Computed values

Formula; Space group; Case; experiment; Functional; Remark; Result
Na2RbSbO4; #121; -; -; DFT-LDA; -; ΔE_f -1.85 eV atom⁻¹
TaGdBa2O6; #225; at the lattice parameters of Ba2ScTaO6; -; PBEsol+SOC; -; net magnetization 0.70 μB per atom
Ga2Pt4HfY; #187; -; -; GGA-PBEsol; -; "lowest zone-center optical phonon frequency (negative if imaginary) 62.00 cm⁻¹; phonon resistivity ρ_ph perpendicular to c at T = 300 K 18.12 μΩ cm; ρ_ph(300 K) along c 58.52 μΩ cm; e-ph coupling constant 0.400; electron mean free path (EMFP) at 300 K 7.011 nm"
GaHf2Ti; #123; -; -; HSE06 hybrid DFT; doubtful: it includes the strain energy of another functional's geometry; ΔE_f -0.23 eV atom⁻¹
Hg3Zn4S6Se; #160; pressurized to 1 GPa; -; HSE06 hybrid DFT; -; atomic volume 22.5 Å³/atom
L10 CuPd; -; -; CuPd (Pm-3m): volume 13.34 Å³/atom (diffraction); PET-OMAD-S (machine-learned potential); -; atomic volume 13.0 Å³/atom
SrCaNBr; P2/m; -; -; GGA-PBEsol; -; atomic volume 22.1 Å³/atom
IrV; #123; at the lattice parameters of VNi; -; HISS+SOC; without LO-TO splitting; highest Γ-point phonon frequency 357 cm⁻¹
Y3PtNi2; P4/mmm; -; -; HSE03; -; lowest zone-center optical phonon frequency (negative if imaginary) 52.43 cm⁻¹
NbZnLaPbO6; #146; -; -; GGA-PBEsol; -; "directional harmonic mean hole mass ⟨1/m_h*⟩⁻¹ 2.191 mₑ; polycrystalline shear modulus in the Voigt-Reuss-Hill approximation 46.77 GPa; modulus of elasticity (Hill average) 124.2 GPa; ν_VRH 0.328; aggregate compressional wave velocity V_P 4.856 km/s"
AlYLaCd; #216; -; -; MS1; -; ΔE_f -0.40 eV atom⁻¹
SnMo2TiS8; #10; -; -; rVV10; -; ν_VRH 0.234